Computed values

## orthorhombic Al2Sr3Si2 (space group Immm)
GGA-PBEsol results
E_f: -0.42 eV/atom

## LaPb3 (space group Pm-3m)
rSCAN results
remark: doubtful: it includes the strain energy of another functional's geometry
E_f: -0.54 eV/atom
experiment: formation enthalpy -229.3 kJ/mol (300 K, direct isoperibol calorimetry)

## tetragonal ZnSr2N2 (space group I4/mmm)
GGA-PBEsol results
E_f: -0.66 eV/atom

## rhombohedral Mg2HfB6 (space group R-3m)
r²SCAN results
remark: doubtful: it includes the strain energy of another functional's geometry
E_f: -0.42 eV/atom